Computed values

orthorhombic tungstic oxide in Pbca, -1% uniaxial deformation along [001]; PBE; longest O–neighbour distance in the first coordination sphere: 2.010 Å
MgO in Fm-3m; PBEsol; calculated smallest direct gap: 4.646 eV; vs measured: band gap 7.7 eV (approximate)
Al2PAs in Cm, +1.6% biaxial strain in the (001) plane, other dimensions held; GFN1-xTB (tight binding); strain energy: 5.420 meV per atom; mean biaxial stress (tension positive): 2.419 GPa
CdZn2S3 in P3m1, -1.6% biaxial strain in the (0001) plane; mBJ; electron effective mass: 0.28 m_e
InGaSSe in R3m, -1.6% biaxial strain in the (0001) plane; PBE+D3; calculated smallest direct gap: 0.964 eV
trigonal ordered PtS0.5Se1.5 in P3m1; PBE+D3(BJ); volume per atom: 19.1 Å^3/atom
rock salt niobium(IV) carbide in Fm-3m, (001) plane strained biaxially by +2.25%; PBE; theoretical density: 7.487 g/cc; mean nearest-neighbor separation: 2.222 Å; minimum first-shell coordination distance d_min of Nb: 2.222 Å; longest Nb–neighbour distance in the first coordination sphere: 2.288 Å; strain perpendicular to the (001) plane: -0.733 %; vs measured: unstrained NbC (cubic, Fm-3m): density 7.82 g/cm³ (theoretical (fully dense))
L12 Ni3Ge, at 2 gigapascals; PET-OMAD-S (machine-learned potential); min. optical phonon freq. at Γ (imag. as negative): 176.5 cm-1
orthorhombic Na5LiS6 in Amm2; r2SCAN; calculated smallest direct gap: 2.066 eV
rhombohedral ordered Hf0.75Ti0.25N in R-3m, (0001) plane strained biaxially by +1%; PBEsol; strain perpendicular to the (0001) plane: -0.858 %
tetragonal PbTiO3 in P4mm; MACE-MPA-0 (machine-learned potential) (remark: doubtful: it relaxed to a cell whose proportions differ from the given one's by over 8%); volume per atom: 14.4 Å^3/atom; vs measured: volume 12.68 Å³/atom (298 K, diffraction)
cubic Sr2SmIn in Fm-3m; PBE; net magnetization: 1.68 μ_B/atom
DyNi12B6 in R-3m; PBE; volume per atom: 10.0 Å^3/atom
rhombohedral LiKTa2O6 in R3; SevenNet-0+D3(BJ) (machine-learned potential); ΔE_f: -2.72 eV/atom
orthorhombic Pt2NiAg2Cu7 in Pmm2; r2SCAN+rVV10; density of states within about 0.4 eV of the Fermi energy: 0.445 states/eV per atom
tetragonal BaSrZr2O6 in P4/mmm; PBEsol0; calculated smallest direct gap: 5.493 eV
B2 ScPt; PBE; compression modulus: 136 GPa
orthorhombic ScInAl2N4 in Imma, ordered, space group Imma, 46% unlike pairs; rev-vdW-DF2; calculated band gap: 1.86 eV
orthorhombic ordered Cd0.75Mg0.25S in Cmmm; PBEsol; theoretical density: 5.285 g/cc; mean nearest-neighbor separation: 2.660 Å; cell length a: 7.577 Å; b lattice parameter: 10.72 Å; c-axis length: 3.790 Å; ⟨d_NN⟩ (Mg site, 2-fold coordination): 2.639 Å
monoclinic Ta5HfC3Si3 in Cm; PBEsol; volume per atom: 13.9 Å^3/atom
GaBAs2 in R3m; GW (G₀W₀@PBE); calculated band gap: 0.86 eV
rhombohedral ordered Sc0.5In0.5N in R-3m; PBE0+D3(BJ); calculated band gap: 3.83 eV
trigonal ordered Mg0.5Cd0.5Te in P3m1, +3% [1-100]/[0001] shear strain; PBE; calculated band gap: 1.23 eV
rhombohedral Mn2Pt2GaBi in R3m, in the ferromagnetic phase; PW91; density of states within about 0.4 eV of the Fermi energy: 0.606 states/eV per atom; spin polarisation in the vicinity of the Fermi level: -11.56 %; largest local magnetic moment (spin contribution): 3.801 Bohr magnetons